ordered Ga₀.₅Al₀.₅O (space group R3̄m, rhombohedral) by DFT-r2SCAN => elastic shear modulus 134 GPa, modulus of elasticity in tension 320 GPa
Rb₂PaTaO₆ (space group Imma, orthorhombic) by DFT-r2SCAN => V/N 17 Å³ per atom
CsBaCa₂SnSb (space group P4/nmm, tetragonal) by r²SCAN+rVV10 => theoretical bandgap energy 0.6 eV
barium thiosilicate (space group P2₁/m, monoclinic), K substituting for Ba by r²SCAN+rVV10, against HSE06's band edges => EA − EV of the dopant 0.88 eV, depth of the defect's deepest level from the nearer band edge 0.88 eV
L-antimony(III) oxyfluoride by rev-vdW-DF2 => density 5.17 g cm⁻³, decomposition energy (negative if stable) 8 meV per atom
(010)-oriented NbV₃O₁₀ surface (space group Pmn2₁, orthorhombic) by DFT-r2SCAN => surface energy per unit area 0.4 J m-2
Ac₄Al₃CrO₁₂ (space group P4/mmm, tetragonal) by DFT-r2SCAN => modulus of elasticity in tension 324 GPa
BaLaLuRuSiO3 (space group P4/nmm) by DFT-r2SCAN => net magnetic moment μ 0.0 μB/atom
CuHgBe₂GaTe₅ (space group C222₁, orthorhombic) by DFT-HSE06 => theoretical minimum direct band gap 1.44 eV, theoretical Eg^SOC 1.19 eV
phenacite (beryllium silicate) by DFT-HSE06 => theoretical bandgap energy 7.9 eV; vs measured: band gap 8.5 eV (single crystal, 300 K, estimate from VUV reflection and luminescence excitation spectra)
InAlS2 (space group C2/c) by DFT-r2SCAN => ΔHf -0.9 eV/atom
(101)-oriented LiSr₂MgZnGaN₄ surface (space group P2₁, monoclinic), slab: large by the study of adsorption in HSE06 (starting from r²SCAN's structures) (remark: at this coverage) => hybrid-DFT (HSE06) adsorption energy for *H -0.69 eV
(201)-oriented Ba₂AlSbS₂ surface (space group Pnma, orthorhombic) by DFT-r2SCAN => surface energy per unit area 0.6 J m-2
LiCu₄Sn (space group F4̄3m, cubic) by DFT-r2SCAN => elastic shear modulus 30 GPa, modulus of elasticity in tension 83 GPa
Cd₂Al₃S₆ (space group I4̄3m, cubic) by r²SCAN+rVV10 => V/N 24 Å³ per atom
(001)-oriented Ta₇Ni₁₈Pd₃ surface (space group P2₁/m, monoclinic) by RPBE => E_ads(C) from RPBE 3.57 eV, E_ads(O) from RPBE -0.57 eV, RPBE adsorption energy of C relative to that of O 4.14 eV